{"compound": "CaFeOS", "space_group": "Cmc2₁, #36", "method": "MS2", "magnetic moment [Bohr magnetons per atom]": 0.0}
{"compound": "Lu₂Co₃Al₅", "space_group": "Ibam, #72", "method": "DFT-PBE", "magnetic moment [Bohr magnetons per atom]": 0.0}
{"compound": "VSnS4", "system": "sheet", "method": "DFT-PBEsol", "remark": "doubtful", "magnetic moment [Bohr magnetons per atom]": 0.1}
{"compound": "Na₂NiGe₂O₆", "space_group": "Fdd2, #43", "method": "DFT-r2SCAN", "magnetic moment [Bohr magnetons per atom]": 0.2}
{"compound": "Nd₂NiO₄", "space_group": "I4/mmm, #139", "method": "r2SCAN+rVV10", "remark": "not the ground state", "magnetic moment [Bohr magnetons per atom]": 1.1}
{"compound": "CuInBr4", "space_group": "P3m1", "method": "DFT (LDA)", "magnetic moment [Bohr magnetons per atom]": 0.0}
{"compound": "TiVO₄", "space_group": "Pnc2, #30", "system": "under uniaxial strain of -3% in the [001] direction, other dimensions fixed", "method": "DFT-PBEsol", "magnetic moment [Bohr magnetons per atom]": 0.2}
{"compound": "V₂SSe₃", "space_group": "P-3m1, #164", "method": "DFT-HSE06", "magnetic moment [Bohr magnetons per atom]": 0.3}
{"compound": "CoNi₂Pd", "space_group": "Cmmm, #65", "system": "at the lattice parameters of CoNi₂Cu", "method": "DFT-PBE", "magnetic moment [Bohr magnetons per atom]": 0.8}
{"compound": "L12 MnPd₃", "space_group": "Pm-3m, #221", "method": "DFT-r2SCAN", "magnetic moment [Bohr magnetons per atom]": 1.2}
{"compound": "thortveitite-type manganese pyrophosphate", "method": "PBE+U", "magnetic moment [Bohr magnetons per atom]": 0.0}
{"compound": "CoAgCu₂", "space_group": "Pmm2, #25", "system": "-1.6% axial strain in the [001] direction", "method": "DFT (LDA)", "magnetic moment [Bohr magnetons per atom]": 0.4}
{"compound": "CrNb₃S₆", "space_group": "P6₃22, #182", "lab value": "saturation moment per atom 0.268 μB (sqrt3 x sqrt3 Cr-intercalated 2H-NbS2, single crystal, 2 K, M(H) magnetometry)", "method": "DFT-r2SCAN", "magnetic moment [Bohr magnetons per atom]": 0.3}
{"compound": "HfMn₆Sn₄Ge₂", "space_group": "P6/mmm, #191", "method": "optB86b-vdW", "magnetic moment [Bohr magnetons per atom]": 0.9}
{"compound": "Li2MnPtO4", "space_group": "P2/c", "method": "DFT-r2SCAN", "magnetic moment [Bohr magnetons per atom]": 0.0}
{"compound": "AgNiF4", "space_group": "Cmmm", "method": "DFT-r2SCAN", "magnetic moment [Bohr magnetons per atom]": 0.2}